PdSnSe2 (Pmn2_1, No. 31) by Ziman's formula (on r2SCAN's electron-phonon coupling, with PBEsol's spin-orbit correction) => r2SCAN phonon-limited temperature coefficient of resistivity α at 300 K with any correction for spin-orbit coupling 0.352 % per K
Al(NO3)3·6H2O (C2/c, No. 15) by HSE06 hybrid DFT => volume 9.9 A^3/atom; vs lab value: volume = 9.63 Å³/atom (diffraction)
Mg2Ge2As3P(30-1) surface (C2, No. 5) by r2SCAN+rVV10 => surface energy 0.83 J/m^2
Sc4OsPt3(118) surface (P4/mmm, No. 123) by r2SCAN meta-GGA => surface energy 1.76 J/m^2
α-Bi(SeO3)Cl by BSE on r2SCAN => O K-edge XLD 4.08 Mb, BSE depth of the lowest-energy O K-edge XAS peak below the CBM 1.6 eV
Tl3GaF6 (Fm-3m, No. 225) by r2SCAN+rVV10 => magnetic moment 0.00 μ_B/atom
LaPdBi (F-43m, No. 216), temperature: 300 by HSE06 hybrid DFT => κ_L along the highest-κ_L direction (BTE, HSE06, 300 K) 3.44 W m⁻¹ K⁻¹, isotropic average of κ_l at 300 K in the absence of isotopic disorder (HSE06 Boltzmann transport calculation) 3.48 W m⁻¹ K⁻¹, 4ph share of the total scattering rate of heat-carrying phonons at 300 K (HSE06 phonon BTE) 14.0 %, Λ_50 at 300 K (phonon BTE, HSE06) 20.1 nm, phonon thermal conductivity along a at 300 K from the BTE with HSE06 force constants 3.44 W m⁻¹ K⁻¹, lattice thermal conductivity along the b axis at 300 K from the Boltzmann transport equation with HSE06 3.44 W m⁻¹ K⁻¹
ZnWO4 (P2/c) by r2SCAN, harmonic => lowest optical phonon frequency ω_opt(Γ) in r2SCAN (< 0 if imaginary) 87 cm^-1, ω_max(Γ) (r2SCAN, no LO-TO splitting) 901 cm^-1, DFT (r2SCAN) frequency of the lowest-lying period-doubling lattice mode (imaginary taken as negative) 44 cm^-1, frequency of the leading phonon instability in r²SCAN (negative, 0 if no mode is unstable) 0 cm^-1, r²SCAN maximum phonon frequency ω_max 912 cm^-1, r²SCAN mean phonon frequency 378 cm^-1; vs lab value: highest zone-centre phonon = 906 cm⁻¹ (Raman spectroscopy)